Simulation summary

## Hf2LaKO6(100) slab (I-42m), 8.5 Å thick film
r²SCAN+D3(BJ) results
electron affinity: 2.00 eV

## Bi2Se3 (Pnma), (100) surface, 5.8 Å film
PBEsol+D3 results
electron affinity: 4.46 eV

## HAlO2 (Cmc21), sheet, 1 layer
r²SCAN+rVV10 results
electron affinity: 1.01 eV

## InP(110) slab, 4.2 Å thick film
HSE06@PBE results
electron affinity: 3.35 eV
measured: electron affinity 4.4 eV ((110) face, derived from the photoelectric threshold)

## AlIn2As3(11-20) slab (P3m1), 8.5 Å thick film
DFT-PBE results
electron affinity: 4.00 eV

## ordered Mg0.4Zn0.6S0.6Se0.4(11-20) slab (R3m), 3.9 Å thick film
PW91 results
electron affinity: 2.88 eV

## AgNO2 (Imm2), sheet, 1 layer
r²SCAN+D3(BJ) results
electron affinity: 5.06 eV

## Ag3PS4(100) slab (Pmn21), 7.5 Å thick film
HSE06@PBE results
electron affinity: 3.22 eV

## GaAs(110) slab, 6.1 Å thick film
HSE06@PBE results
electron affinity: 4.47 eV
measured: electron affinity 4.07 eV (single crystal, (110) face, photoelectric threshold minus gap)

## 2H-WTe2, 2D sheet, 1-layer-thick film
HSE06@PBE results
electron affinity: 3.29 eV

## cubic K2SiF6(110) slab, 8.6 Å thick film
DFT (LDA) results
electron affinity: 1.83 eV

## thortveitite-type Y2Si2O7(110) slab, 5.4 Å thick film
PBE0@PBE results
electron affinity: 1.70 eV

## GaIn2S3, 2D sheet
DFT (LDA) results
electron affinity: 4.38 eV

## InTlI2, 2D sheet
DFT-PBE results
remark: doubtful
electron affinity: 2.69 eV

## ordered Sc0.5In0.5N(001) slab (I41/amd), 4.5 Å thick film
LAK results
electron affinity: 3.48 eV

## YAlO3(11-20) slab (P3m1), 9.9 Å thick film
HSE06@PBE results
electron affinity: 2.17 eV

## Al2InBP4(11-20) slab (P3m1), 5.6 Å thick film
DFT-PBEsol results
electron affinity: 4.81 eV

## Sc3In2N5 (Immm), (010) surface, 9.1 Å film
DFT-PBEsol results
electron affinity: 2.82 eV

## beta-GaS (P63/mmc), sheet, 1 layer
PBEsol+D3 results
electron affinity: 3.84 eV

## orthorhombic GaLiS2(100) slab, 9.8 Å thick film
DFT-PBEsol results
electron affinity: 3.60 eV

## rutile CrO2(001) slab (P42/mnm), 5.8 Å thick film
DFT-PBEsol results
electron affinity: 5.60 eV

## ordered Ga0.5Sc0.5N(11-20) slab (R3m), 8.3 Å thick film
DFT-PBE results
electron affinity: 2.65 eV

## galena (PbS) (Fm-3m), (001) slab, 12.0 Å thick film
DFT-PBEsol results
electron affinity: 3.32 eV
measured: PbS (Fm-3m): electron affinity 4.6 eV (300 K)

## GaInAsBi(11-20) slab (R3m), 4.5 Å thick film
WC results
electron affinity: 3.76 eV